crystal	space group	system	theory	remark	theoretical energy gap [eV]	experiment
HfW3Mo2N6	P-3m1	at 16 gigapascals	RPBE	-	0.0	-
PbSiC2	I-42d	on the lattice of SnSiC2	HSE06@PBE	-	2.3	-
marcasite-type OsP2	Pnnm	-	GW (G₀W₀@PBE)	doubtful: the step to a band edge, which was taken from another method's bands, may not hold here	1.0	band gap = 1.13 eV (powder, 298 K, diffuse reflectance)
zinc-blende FeN	F-43m	+1.6% uniaxial strain along [110]	r2SCAN	-	0.0	-
HgSnSiO	R3m	-	r²SCAN+D3(BJ)	-	0.0	-
InCuH2O2	P-4m2	at 4 gigapascals	PBE	-	0.0	-
Li2GeWO6	R-3	+3.6% biaxial strain in the (10-10) plane	LDA	-	2.3	-
thortveitite-type cadmium pyroarsenate	-	-	LDA	-	1.5	-
Ti4In2BO	P-3m1	-	AM05	-	0.0	-
TiMoSe2Te2	P-6m2	-	PBEsol	-	0.0	-
Pt2Re2Se7Te	Pm	-	r²SCAN+rVV10	-	0.0	-
ZnSiS3	Cc	under uniaxial strain of +3% in the [001] direction	PBEsol+D3(BJ)	-	2.4	-